Within DD-RSH-CAM with spin-orbit coupling, beta-Ga2Se3 (Cc) is found to have a calculated band gap of 2.46 eV. Measurements on Ga2Se3 (Cc) find a band gap of 1.96 eV (β, 300 K, indirect, electroabsorption).

Cd2ZnS3 (Imm2, No. 44) was studied in HSE, where its calculated band gap equals 2.37 eV.

BaNb2O6 (Pmma, No. 51) was studied in HSE, where its calculated band gap equals 3.27 eV. When BaNb2O6 (C2221) is measured, the band gap is 3.84 eV (powder, diffuse reflectance).

MgZn4O5 (P3m1, No. 156) was studied in HSE, where its calculated band gap equals 2.73 eV. Measurements on Mg0.2Zn0.8O (wurtzite, P63mc) find a band gap of 3.58 eV (film, 300 K, UV-Vis transmittance and reflectance).

Within G0W0 with spin-orbit coupling, SrBi2O6 (P-31m, No. 162) is found to have a calculated band gap of 3.34 eV. In experiments on SrBi2O6 (P-31m), the optical gap is 2.0 eV (diffuse reflectance).

Ag2CdSnSe3S (Pc) was studied in HSE, where its calculated band gap equals 1.20 eV.

Ba8V7O22 (R-3m, No. 166) was studied in HSE, where its calculated band gap equals 0.35 eV.

Within r²SCAN, CdZn3O4 (P3m1, No. 156) is found to have a calculated band gap of 0.55 eV. As measured, CdZn3O4 (alloy, P63mc) has a band gap of 2.46 eV (film, near-band-edge luminescence).

Within G0W0 with spin-orbit coupling, Mg2SnSiP4 (I-4, No. 82) is found to have a calculated band gap of 2.54 eV.

Within G0W0 with spin-orbit coupling, CaNb2O4 (Pbcm, No. 57) is found to have a calculated band gap of 2.09 eV.

Within r²SCAN+rVV10, Zn4TeS3 (R3m, No. 160) is found to have a calculated band gap of 0.70 eV.

MgZnSi2P4 (I-4, No. 82) was studied in HSE, where its calculated band gap equals 2.02 eV.

TlCu2TaS4 (Ama2) was studied in an optimally tuned hybrid with spin-orbit coupling, where its calculated band gap equals 2.82 eV.

Within HSE, langasite-type Ba3Ga3NbSi2O14 is found to have a calculated band gap of 5.21 eV.

Zn(N3)2 (P21/c, No. 14) was studied in DD-r²SCANH with spin-orbit coupling, where its calculated band gap equals 6.59 eV.

Within r²SCAN, NaV2O4 (Pmmn, No. 59) is found to have a calculated band gap of 0.00 eV.

Within GGA-PBEsol, SrHf3N4 (P63/mmc, No. 194) is found to have a calculated band gap of 0.00 eV.

NaZn(SO4)F (C2/c, No. 15) was studied in HSE, where its calculated band gap equals 6.66 eV.

Cu2ZrSe2S (C2/m) was studied in an optimally tuned hybrid with spin-orbit coupling, where its calculated band gap equals 1.35 eV.

YSb(PO4)2 (I-4m2, No. 119) was studied in HSE, where its calculated band gap equals 5.22 eV.

Within HSE, InAsSe (Pnma, No. 62) is found to have a calculated band gap of 1.19 eV.

Within HSE, K2Cu2ThS4 (C2/m, No. 12) is found to have a calculated band gap of 1.90 eV. In the lab, K2Cu2ThS4 (C2/m) shows a band gap of 2.17 eV (optical measurement).

Within HSE, RbAgCl4 (C2/c, No. 15) is found to have a calculated band gap of 2.22 eV.

Within HSE, RbSn3As3 (Pnma, No. 62) is found to have a calculated band gap of 0.99 eV.

KY(SeO3)2 (Pnma, No. 62) was studied in HSE, where its calculated band gap equals 5.71 eV.

Within HSE, Li2BaSiTe4 (I-42m, No. 121) is found to have a calculated band gap of 1.43 eV.

KGaTe2 (I-42d, No. 122) was studied in HSE, where its calculated band gap equals 2.13 eV.

Sr5W2N7 (P-1, No. 2) was studied in TASK, where its calculated band gap equals 2.17 eV.

PbZrO4 (I41/a, No. 88) was studied in HSEsol, where its calculated band gap equals 3.25 eV.

AlGeO3 (P-31m, No. 162) was studied in DD-r²SCANH with spin-orbit coupling, where its calculated band gap equals 6.65 eV.

MgHgZn2Te4 (I-42m) was studied in r²SCAN+rVV10, where its calculated band gap equals 1.46 eV.

Within r²SCAN+rVV10, TlRhTe2 (R-3m, No. 166) is found to have a calculated band gap of 0.00 eV.